According to DFT-r2SCAN, LaPd₂GeSb in P4/nmm has a volume of 21.1 Å3/atom. According to PET-OMat-S (machine-learned potential), RuCo₂Ga₄ in I4/mmm has a volume of 14.1 Å3/atom. According to EAM (force field), FePt₃Cu₄ in P1̄ has a volume of 12.4 Å3/atom. According to DFT-r2SCAN, YZnNiGe₂ in I4̄m2 has a volume of 16.8 Å3/atom. According to DFT-PBEsol, Ir2Co3NiAl2 in Pmmm has a volume of 12.1 Å3/atom. At the DFT-r2SCAN level, Fe₃Co₂Ni₂ in R3m shows a volume of 11.2 Å3/atom. At the DFT-PBEsol level, Cs₃K₃H₄F₂ in C2 shows a volume of 25.0 Å3/atom. According to DFT-r2SCAN, Ti₅CuNi₂ in I4/mmm has a volume of 14.3 Å3/atom. At the PET-OMat-S (machine-learned potential) level, CuAgHPS₄ in P1 shows a volume of 18.9 Å3/atom. At the DFT-HSE06 level, W₃Ta₂MoAl₂ in Pm shows a volume of 15.8 Å3/atom. At the PET-OMAD-S (machine-learned potential) level, Hf3RhPd2Al3 in P-62m shows a volume of 16.9 Å3/atom. At the SevenNet-l3i5 (machine-learned potential) level, BaYb₂NiO₅ in Immm shows a volume of 13.0 Å3/atom. In the lab, it shows a volume of 13.11 Å³/atom (diffraction). According to PET-OMat-S (machine-learned potential), Sr₂CoVO₆ in Fm3̄m has a volume of 11.4 Å3/atom. At the rVV10 level, Hf₂Zr₃Se₄Te₆ in Cm shows a volume of 29.4 Å3/atom. At the rVV10 level, PbSnSSe in Pm shows a volume of 28.1 Å3/atom. According to DFT-PBEsol, Ce2S3 in Pnma has a volume of 22.1 Å3/atom. In experiments on it, the volume is 24.27 Å³/atom (diffraction).